Calculated properties

We ran DFT (PBEsol) on the Hf2NbN3 (001) surface in Cmcm, orthorhombic (4.5 Å film) and found that its surface formation energy is 1.58 J/m2.

When the LaSi2NbO8 (100) surface in I-4m2, tetragonal (10.3 Å film) is calculated with r2SCAN meta-GGA, the electron affinity χ is 4.46 eV.

We ran DFT (PBEsol) on the (001) surface of Fe2CoPd in Cmcm (8.1 Å film) and found that its surface formation energy is 2.16 J/m2.

When the IrCo2Ni (110) surface in Pmmm, orthorhombic (4.2 Å film) is calculated with CHGNet 0.3.0 (machine-learned potential) (remark: not the ground state), the surface formation energy is 1.56 J/m2.

We ran DFT (PBE) on the GaAl2As2P (010) surface in Cm, monoclinic (10.0 Å film) and found that its ionization potential is 5.31 eV.

When N_i⁰ in Ti in Fm-3m, cubic (27-atom cell, from the pure elements) is calculated with r2SCAN meta-GGA, the E_form is -4.34 eV.

When CuAl3 in P4/mmm is calculated with r2SCAN meta-GGA, the DOS near E_F (about ±0.4 eV) is 0.320 states/eV per atom.

When V_In⁰ (site 2 of 2) in ScIn2AlO6 in R3, rhombohedral (40-atom cell) is calculated with revPBE, the total spin moment m_s of the cell is 2.999 Bohr magnetons and the highest spin moment of any atom is 0.266 Bohr magnetons.

We ran PET-MAD-S 1.6+D3(BJ) (machine-learned potential) on the (100) surface of In2BAlN4 in I-4 (11.4 Å film) and found that its surface formation energy is 2.84 J/m2.

When face-centered cubic Sc is calculated with DFT-LDA, the V/N is 22.3 A^3/atom. As measured, Sc (Fm-3m) has a volume of 23.41 Å³/atom (diffraction).

We ran MACE-MPA-0 (machine-learned potential) on a neutral Zn-on-Si antisite in Zn2SiO4 in I-42d (28-atom cell, from the pure elements) and found that its E_form is 7.71 eV.

When the CoNiSi4 (101) surface in P4/mmm, tetragonal (12.3 Å film) is calculated with DFT-LDA (remark: doubtful: it includes the strain energy of another functional's geometry), the surface formation energy is 1.72 J/m2.

When Ga4TeSe2S in P2/m, monoclinic is calculated with PET-OMat-S+D3(BJ) (machine-learned potential), the formation energy per atom is -0.51 eV/atom.

We ran DFT (PBE) on Bi_Pb in PbTiO3 in Pm, monoclinic (1 in 6) and found that its cell length a is 3.863 angstrom, its unit-cell edge length b is 3.861 angstrom, its c lattice constant is 4.670 angstrom, its avg. dopant–NN distance (4 neighbors) is 2.290 angstrom and its change in cell volume per atom is -0.864 %.

We ran HSE06@PBE on the HfMoN2O2 (110) surface in C2/m, monoclinic (3.7 Å film) and found that its ionization potential is 6.55 eV.

We ran PBE+D3(BJ) on GaBAsSb in R3m, rhombohedral (remark: doubtful: it includes the strain energy of another functional's geometry) and found that its formation energy per atom is 0.08 eV/atom.

When Ti_Zr⁰ in Zr3TiC4 in Pm-3m, cubic (32-atom cell, from the pure elements) is calculated with MACE-MPA-0 (machine-learned potential), the E_form is 0.30 eV.

We ran r2SCAN meta-GGA on the (10-10) surface of wurtzite AlP in P63mc (10.0 Å film) and found that its electron affinity χ is 3.82 eV.

We ran DFT (PBE) on InGa3N4 in P-43m, cubic and found that its VRH shear modulus G is 84.95 GPa, its Hill-averaged Young's modulus is 215.5 GPa, its formation energy referenced to the F-43m phases of GaN and InN is 42.25 meV per atom, its ν_H is 0.269, its Vickers hardness (empirical model) is 12.83 GPa and its polycrystalline longitudinal sound velocity is 6.593 km/s.

We ran DFT (PBEsol) on beta-Sn3N4 in P63/m (remark: without LO-TO splitting) and found that its maximum zone-center phonon frequency (no LO-TO splitting) is 758 cm-1.

When the (001) facet of thenardite (Na2SO4) (12.5 Å film) is calculated with DFT-LDA, the computed bandgap is 4.42 eV.

When a 2D slab of MnPSe3 in C2/m, monoclinic (2 layers) is calculated with DFT-LDA, the DOS near E_F (about ±0.2 eV) is 0.365 states/eV per atom, the spin polarization around the Fermi energy is 43.34 % and the highest spin moment of any atom is 4.440 Bohr magnetons.

When a sheet of WAsBr in P63mc (2 layers) is calculated with r2SCAN+D3(BJ) (remark: doubtful), the E_vac − E_F is 6.04 eV.

We ran RPBE on Nb_W in alpha-WSi2 (under -2.4% of biaxial strain in the (001) plane, 1 in 9) (remark: doubtful: it includes the strain energy of another functional's geometry) and found that its substitutional energy is -0.31 eV.

When FeAg3 in Pm-3m is calculated with MACE-MPA-0 (machine-learned potential) (remark: not the ground state), the isotropic aggregate V_S is 1.809 km/s and the Debye temperature from elastic constants is 236.7 K.

When PdSeS in P213 is calculated with DFT (PBE), the V/N is 19.0 A^3/atom.

We ran DFT (PBE) on the D022 VNi3 (100) surface (8.7 Å film) (remark: doubtful: it includes the strain energy of another functional's geometry) and found that its surface formation energy is 2.67 J/m2.

We ran MACE-MPA-0 (machine-learned potential) on Hf_i⁰ in fcc Hf (27-atom cell, from the pure elements) and found that its E_form is 4.25 eV.

We ran DFT (PBE) on the 15R-ZnS (11-20) surface in R3m, rhombohedral (7.7 Å film) and found that its mean distance to the closest neighbouring atom is 2.291 angstrom, its extent of the slab's atomic coordinates along the surface normal is 6.109 angstrom and its shortest interatomic distance is 2.265 angstrom.

When In_As⁰ in In2GaP2As in P3m1, trigonal (24-atom cell) is calculated with r2SCAN meta-GGA, the mean outward NN displacement Δr around the defect is 0.118 angstrom and the maximum atomic displacement in the host lattice is 0.205 angstrom.

We ran r2SCAN meta-GGA on SnGe4STe4 in R3m and found that its m_e* is 0.12 m₀.

When the Sb2Te3 (010) surface in Immm, orthorhombic (6.3 Å film) is calculated with PET-MAD-S 1.6 (machine-learned potential), the surface formation energy is 0.19 J/m2.